Crystal, Symmetry, Case, Method, Remark, Result, measured
CdGeCO, R3m, -, DFT (PBEsol), -, density ρ 5.885 g/cm^3; average nearest-neighbour interatomic distance 2.012 Å; lattice constant a 3.535 Å; lattice parameter c 16.67 Å; average nearest-neighbor distance at the 4-coordinate Cd site 2.216 Å, -
CaCdF4, R-3m, +2.25% biaxial strain in the (10-10) plane, DFT-LDA, -, energy difference ΔE with respect to the unstrained lattice 6.137 meV/atom; average in-plane stress (tensile positive) 3.479 GPa, -
CdMn3Te4, R3m, +0.8% biaxial strain in the (0001) plane, DFT (PBE), -, volume per atom 33.6 Å³/atom, -
Ga4N3Sb, P3m1, -, DFT (r2SCAN), -, volume per atom 15.5 Å³/atom, -
VSnS2Se2, P3m1, +1.5% biaxial strain in the (0001) plane, PBE+D3(BJ), -, magnetization M 0.17 Bohr magnetons per atom, -
Zn3Sb2, Pn-3m, -, DFT (r2SCAN), -, volume per atom 24.8 Å³/atom, -
cubic BaF2, Fm-3m, -, revPBE, -, calculated smallest direct gap 6.799 eV, smallest direct gap = 11.0 eV (far-UV reflectance)
Nb2Ni3Ag, R-3m, -, DFT (PBE), -, density ρ 9.109 g/cm^3; average nearest-neighbour interatomic distance 2.595 Å; lattice constant a 4.909 Å; lattice parameter c 12.31 Å; average nearest-neighbor distance at the 12-coordinate Ni site 2.686 Å, -
MgAgAs-type HoAuSn, -, -, WC, -, magnetization M 1.25 Bohr magnetons per atom, -
ordered Mo0.5W0.5B, I41md, -, MACE-MPA-0 (machine-learned potential), -, enthalpy of formation -0.47 eV atom⁻¹, -
Na4Cr4PAs3, Pmm2, +2.4% uniaxial strain along [001], DFT (PBE), -, electronic density of states near the Fermi level (within about 0.4 eV) 0.539 states/eV per atom; spin polarisation near the Fermi level -9.92 %; maximum site-projected spin moment 2.269 μB, -
WO3, Pm-3m, "+2% biaxial strain in the (110) plane, other dimensions held", DFT (PBEsol), -, calculated smallest direct gap 1.492 eV, "unstrained WO3 (P21/c): smallest direct gap = 3.5 eV (direct optical gap, photoelectrochemical)"
SrPbZr2O6, I-42m, +1.5% biaxial strain in the (001) plane, mBJ, -, calculated bandgap energy 4.21 eV, -
InBSb2, Cm, -, DFT (PBE), -, "density ρ 6.816 g/cm^3; average nearest-neighbour interatomic distance 2.342 Å; lattice constant a 6.088 Å; unit-cell parameter b 5.221 Å; lattice parameter c 6.076 Å; ∠(a, c) of the conventional cell 111.4 degrees", -
HfSiC2, P63mc, -, DFT (PBE), doubtful, hole effective mass (harmonic mean over directions) 1.133 m_e, -
MnNbGe2, P21, -, PET-OMat-S (machine-learned potential), without LO-TO splitting, top zone-centre optical mode 277 1/cm, -